{"formula": "cubic PrH2 (praseodymium dihydride)", "sg": "Fm-3m, #225", "lab value": "formation enthalpy -207.9 kJ/mol", "xc": "DFT-PBE", "formation energy [eV/atom]": -0.61}
{"formula": "MnCrTe2", "sg": "Pmma", "xc": "DFT-PBE", "formation energy [eV/atom]": -0.04}